PbHgSeTe (P3m1, no. 156), lattice fixed to that of CdHgSeTe by TASK (remark: doubtful: a control may not isolate what it is meant to, or may not be quite as described) -> calculated band gap Eg 0.34 eV
Mg₂CuAlSe₄ (I4̄2m, no. 121), biaxial ε∥ = +1.5%, (100) plane by AM05 -> volume 24.1 Å³/atom
ordered In₀.₂₅Al₀.₇₅Sb (Pmm2, no. 25), +1.6% [100] uniaxial strain by PBEsol+D3 -> strain energy 1.840 meV/atom, σ (uniaxial, tension positive) 1.154 GPa
Mo₃C₂ (R3̄c, no. 167) by r2SCAN+SOC -> volume 11.7 Å³/atom
Mn₂InGa₂ (Cmmm, no. 65) by PBEsol+SOC (remark: not the ground state) -> near-Fermi-level density of states (DOS, window half-width ≈ 0.2 eV) 0.679 states/eV per atom, largest local spin magnetic moment μ_spin 2.834 Bohr magnetons, largest absolute orbital contribution to an atom's magnetic moment 0.034 Bohr magnetons
Zr₆NiIn₂ (P6̄2m, no. 189) by DFT (LDA) -> near-Fermi-level density of states (DOS, window half-width ≈ 0.4 eV) 1.202 states/eV per atom
ordered Ti₂BiSb₂.₅As₀.₅ (Amm2, no. 38) by MS0 -> near-Fermi-level density of states (DOS, window half-width ≈ 0.4 eV) 0.424 states/eV per atom
YRu₂GeSi (I4mm, no. 107), biaxial ε∥ = +1%, (001) plane by WC -> calculated band gap Eg 0.00 eV
In₃Al₃Sb₂As₄ (P3m1, no. 156) by PET-OMAD-S+D3(BJ) (machine-learned potential) -> minimum optical phonon frequency ω_min at the Γ point (imaginary modes negative) 27.74 cm-1
Si₅C₃ (R3m, no. 160), +2% [0001] uniaxial strain by HSE12s -> calculated band gap Eg 0.00 eV
ordered PbCdS₁.₅Se₀.₅ (R3̄m, no. 166) by DFT-PBEsol -> me* 0.20 mₑ
Rb₂NaInF₆ (I4/m, no. 87), biaxial ε∥ = +3.6%, (110) plane by DFT (r2SCAN) (remark: without LO-TO splitting) -> highest-frequency Γ mode without LO–TO splitting 501 cm-1
Zr₆PtBiSb (P6̄, no. 174) by DFT (r2SCAN) -> calculated band gap Eg 0.00 eV
BaGaSi (P4/nmm, no. 129) by DFT-PBEsol -> volume 26.5 Å³/atom
tantalum(IV) carbide (P6̄2m, no. 189) by r2SCAN+D3(BJ) -> near-Fermi-level density of states (DOS, window half-width ≈ 0.2 eV) 0.535 states/eV per atom
MgGeN2 (R3m), +3% biaxial strain in the (10-10) plane, other dimensions held by DFT-PBEsol -> strain energy 20.53 meV/atom, mean in-plane normal stress in the tension-positive convention 8.553 GPa
TaPO₅ (P4/nmm, no. 129), 20 GPa by DFT (r2SCAN) -> volumetric strain -9.469 %
B₂Al₄P₅As (P3m1, no. 156) by DFT (r2SCAN) -> ΔHf -0.35 eV atom⁻¹
villiaumite (sodium fluoride), biaxial ε∥ = +3%, (111) plane by PET-OMat-S+D3(BJ) (machine-learned potential) -> volume 12.8 Å³/atom [experimental value: unstrained NaF (Fm-3m): volume 12.44 Å³/atom (303 K, diffraction)]
Zr₂CSi (Pmc2₁, no. 26) by DFT-PBEsol -> ΔHf -0.54 eV atom⁻¹
ordered Zn₀.₇₅Cd₀.₂₅S (Pm3̄m, no. 221) by DFT-PBEsol -> near-Fermi-level density of states (DOS, window half-width ≈ 0.4 eV) 0.187 states/eV per atom, highest zone-center phonon frequency of the computed cell 314.7 cm-1
ordered NiAl₀.₇₅In₁.₂₅ (P4̄3m, no. 215) by MACE-MPA-0 (machine-learned potential) -> compression modulus 80 GPa
MgSnO2 (I4mm), -0.5% biaxial strain in the (100) plane by r2SCAN+D3(BJ) -> calculated Eg (direct) 2.588 eV
PdSnSb₂ (Cmmm, no. 65) by hybrid DFT (HSE06) -> volume 24.4 Å³/atom
Ca₂HfNbSb₄ (P2/m, no. 10) by DFT-PBEsol -> near-Fermi-level density of states (DOS, window half-width ≈ 0.2 eV) 0.550 states/eV per atom, Hill-averaged shear modulus GH 31.03 GPa, isotropic Young's modulus in the Voigt–Reuss–Hill (VRH) scheme 80.19 GPa, Hill-averaged Poisson ratio 0.292, longitudinal wave velocity of the polycrystalline aggregate 3.974 km/s, polycrystalline transverse sound velocity 2.153 km/s
LuTaSe4 (C2/c) by DFT (r2SCAN) -> volume 24.2 Å³/atom
SrRhSn (P4/nmm, no. 129) by SevenNet-l3i5 (machine-learned potential) -> ΔHf -0.67 eV atom⁻¹
ordered Hf₀.₅Ti₀.₅IrCuGa (P4̄m2, no. 115) by DFT (r2SCAN) -> volume 14.6 Å³/atom
CsMgAuS₂ (Cmme, no. 67) by TASK -> calculated band gap Eg 3.55 eV
Hf4RhZn (P4/mmm), +2% biaxial strain in the (001) plane by MACE-MPA-0 (machine-learned potential) -> strain energy 6.842 meV/atom, mean in-plane normal stress in the tension-positive convention 2.990 GPa
Ga₆SbAs₅ (Cm, no. 8) by PET-MAD-S 1.6 (machine-learned potential) -> volume 24.0 Å³/atom
In₅Ni (P4/mmm, no. 123) by DFT-PBEsol (remark: without LO-TO splitting) -> highest-frequency Γ mode without LO–TO splitting 153 cm-1